First-principles data

We ran AM05 on cubic perovskite lead titanate and found that its E_f is -2.37 eV/atom. As measured, PbTiO3 (macedonite, P4mm) has a formation enthalpy of -1198.7 kJ/mol (298.15 K).

When Cd2SnSe2Te [#156] is calculated with r²SCAN (remark: doubtful: it includes the strain energy of another functional's geometry), the E_f is -0.48 eV/atom.

When ZnIn2GeO6 [#187] is calculated with r²SCAN (remark: doubtful: it includes the strain energy of another functional's geometry), the E_f is -1.66 eV/atom.

When BaPb3S2Se2 [R-3m] is calculated with PBEsol, the E_f is -0.90 eV/atom.

We ran PBE on Au3Pd3Sn2 [Pm] and found that its E_f is -0.28 eV/atom.

When lithium niobate [#12] is calculated with PBE (remark: doubtful: it includes the strain energy of another functional's geometry), the E_f is -2.55 eV/atom. In the lab, LiNbO3 (rhombohedral, R3c) shows a formation enthalpy of -1342 kJ/mol, or -2.782 eV/atom (powder, 298 K, oxide melt solution calorimetry with thermochemical cycle).

We ran revTPSS on rock-salt tin arsenide and found that its E_f is -0.14 eV/atom.

When Ga5InN6 [P-3m1] is calculated with LDA, the E_f is -0.26 eV/atom.

When Al5NP2As2 [#160] is calculated with PBEsol, the E_f is -0.46 eV/atom.

When HfW2TiO8 [#10] is calculated with PBEsol, the E_f is -2.57 eV/atom.

We ran r²SCAN on Ru4Ge3Si [#146] (remark: doubtful: it includes the strain energy of another functional's geometry) and found that its E_f is -0.36 eV/atom.

We ran PBE on Hf2Ti2CN3 [#166] and found that its E_f is -1.54 eV/atom.